PBE run on ZrBaPI (R3m, No. 160), -1.6% biaxial strain in the (10-10) plane (remark: doubtful) finished: density of states within about 0.2 eV of the Fermi energy = 0.339 states/eV per atom
PBE run on MnCoNi6 (P4/mmm) finished: density of states within about 0.2 eV of the Fermi energy = 1.172 states/eV per atom, spin polarisation of the electronic states near the Fermi level = -64.17 %, maximum spin magnetic moment on a single atom = 3.390 μ_B
revPBE run on Ti4HgPbC2 (titanium mercury lead carbide) (P-6m2, No. 187), +1% biaxial strain in the (11-20) plane finished: density of states within about 0.2 eV of the Fermi energy = 0.400 states/eV per atom
AM05 run on Ti4CdAlC2 (P-6m2), +1.6% biaxial strain in the (10-10) plane finished: density of states within about 0.2 eV of the Fermi energy = 0.516 states/eV per atom
optB88-vdW run on In4P3Cl3 (P-1, No. 2), -1% biaxial strain in the (001) plane finished: density of states within about 0.2 eV of the Fermi energy = 0.384 states/eV per atom, energy difference ΔE with respect to the unstrained lattice = 1.060 meV/atom, average in-plane normal stress (+ tensile, − compressive) = -0.672 GPa
r2SCAN run on Ag-Pb compound AgPb3 (I4/mmm, No. 139), +1.5% biaxial strain in the (100) plane finished: density of states within about 0.2 eV of the Fermi energy = 0.395 states/eV per atom, average Fermi velocity = 10.45 10⁵ m/s
PBEsol run on rock-salt ZrN (Fm-3m), -3% biaxial strain in the (001) plane finished: density of states within about 0.2 eV of the Fermi energy = 0.311 states/eV per atom, average Fermi velocity = 10.48 10⁵ m/s, energy difference ΔE with respect to the unstrained lattice = 49.24 meV/atom, average in-plane normal stress (+ tensile, − compressive) = -23.72 GPa
PBEsol run on In2MgHfSe4 (indium magnesium hafnium selenide) (P-3m1, No. 164) finished: density of states within about 0.2 eV of the Fermi energy = 0.461 states/eV per atom
LDA run on Zr2CN (R-3m, No. 166) finished: density of states within about 0.2 eV of the Fermi energy = 0.255 states/eV per atom, average Fermi velocity = 8.118 10⁵ m/s
WC run on L10 FePd (P4/mmm), at 1.5 GPa finished: density of states within about 0.2 eV of the Fermi energy = 0.697 states/eV per atom, average Fermi velocity = 4.470 10⁵ m/s, spin polarisation of the electronic states near the Fermi level = -60.97 %, maximum spin magnetic moment on a single atom = 3.004 μ_B [observed: FePd (P4/mmm) at ambient pressure: ordered moment = 3.01 μB (for Fe, extrapolated from room temperature to 0 K, by neutron diffraction)]
rev-vdW-DF2 run on Zn3SnSe2Te2 (Pm, No. 6) finished: density of states within about 0.2 eV of the Fermi energy = 0.275 states/eV per atom
WC run on NbWSe4 (niobium tungsten selenide) (Cmmm, No. 65) finished: density of states within about 0.2 eV of the Fermi energy = 0.689 states/eV per atom
r2SCAN run on SnGe (tin germanide) (P6_3mc, No. 186) finished: density of states within about 0.2 eV of the Fermi energy = 0.018 states/eV per atom
PBEsol run on Ti-Ag compound Ti3Ag5 (P4/mmm, No. 123) finished: density of states within about 0.2 eV of the Fermi energy = 0.811 states/eV per atom, spin polarisation of the electronic states near the Fermi level = 2.32 %, maximum spin magnetic moment on a single atom = 0.431 μ_B
PBEsol run on Ta-Pd compound TaPd (P4/nmm, No. 129) finished: density of states within about 0.2 eV of the Fermi energy = 0.539 states/eV per atom, average Fermi velocity = 4.534 10⁵ m/s
r2SCAN+rVV10 run on Ni2Cu2CdGe (nickel copper cadmium germanide) (P-6m2, No. 187) finished: density of states within about 0.2 eV of the Fermi energy = 0.495 states/eV per atom
r2SCAN run on alpha-zirconium finished: density of states within about 0.2 eV of the Fermi energy = 0.838 states/eV per atom, average Fermi velocity = 3.792 10⁵ m/s
SCAN run on Pd-Cu-Ni-Sn compound PdCuNiSn (F-43m, No. 216), at 5 GPa finished: density of states within about 0.2 eV of the Fermi energy = 0.463 states/eV per atom, average Fermi velocity = 7.553 10⁵ m/s
r2SCAN run on Hf2CN (P4/mmm, No. 123), +3% biaxial strain in the (100) plane finished: density of states within about 0.2 eV of the Fermi energy = 0.223 states/eV per atom, average Fermi velocity = 9.104 10⁵ m/s
PBEsol run on HfRu2N3 (hafnium ruthenium nitride) (P-3m1, No. 164) finished: density of states within about 0.2 eV of the Fermi energy = 0.607 states/eV per atom
r2SCAN run on α-tungsten disilicide, -2.4% biaxial strain in the (001) plane finished: density of states within about 0.2 eV of the Fermi energy = 0.078 states/eV per atom
revTPSS run on HfTi2V2N5 (hafnium titanium vanadium nitride) (R-3m, No. 166) finished: density of states within about 0.2 eV of the Fermi energy = 0.495 states/eV per atom
PBE run on cubic Laves phase Ni2Hf finished: density of states within about 0.2 eV of the Fermi energy = 0.613 states/eV per atom
vdW-DF2 run on SrNiSnH (strontium nickel tin hydride) (P4/nmm, No. 129), -1.2% biaxial strain in the (100) plane finished: density of states within about 0.2 eV of the Fermi energy = 0.343 states/eV per atom
r2SCAN run on SnCdSeTe (P3m1, No. 156) finished: density of states within about 0.2 eV of the Fermi energy = 0.040 states/eV per atom
PBE run on Co-Ag-Al compound CoAgAl (P3m1, No. 156), +2.4% biaxial strain in the (0001) plane finished: density of states within about 0.2 eV of the Fermi energy = 0.742 states/eV per atom, average Fermi velocity = 3.199 10⁵ m/s, spin polarisation of the electronic states near the Fermi level = -44.25 %, maximum spin magnetic moment on a single atom = 1.106 μ_B, energy difference ΔE with respect to the unstrained lattice = 10.19 meV/atom, average in-plane normal stress (+ tensile, − compressive) = 4.785 GPa
rev-vdW-DF2 run on rock-salt lanthanum monosulfide, at 3 GPa finished: density of states within about 0.2 eV of the Fermi energy = 0.567 states/eV per atom, average Fermi velocity = 6.960 10⁵ m/s, intraband plasma frequency ωp (isotropic average) = 5.814 eV, mean ρ0 × λ over crystal directions = 11.02 10⁻¹⁶ Ω m²
revTPSS run on Fe2PBr (R-3m, No. 166), at 6 GPa (remark: doubtful) finished: density of states within about 0.2 eV of the Fermi energy = 0.279 states/eV per atom, spin polarisation of the electronic states near the Fermi level = -44.21 %
revPBE run on hcp silver (P6_3/mmc, No. 194) finished: density of states within about 0.2 eV of the Fermi energy = 0.289 states/eV per atom, average Fermi velocity = 13.39 10⁵ m/s
PBE run on rock-salt silicon carbide (Fm-3m, No. 225) finished: density of states within about 0.2 eV of the Fermi energy = 0.154 states/eV per atom, average Fermi velocity = 4.938 10⁵ m/s, energy relative to the R3m phase = 743.4 meV/atom
PBEsol run on InSbPAs (Pmm2, No. 25), +1.5% biaxial strain in the (010) plane, other dimensions held finished: density of states within about 0.2 eV of the Fermi energy = 0.266 states/eV per atom, energy difference ΔE with respect to the unstrained lattice = 3.065 meV/atom, average in-plane normal stress (+ tensile, − compressive) = 1.334 GPa
LDA run on Ba-Cu-Ga compound BaCu3Ga4 (P4/mmm, No. 123), +1.5% biaxial strain in the (001) plane finished: density of states within about 0.2 eV of the Fermi energy = 0.454 states/eV per atom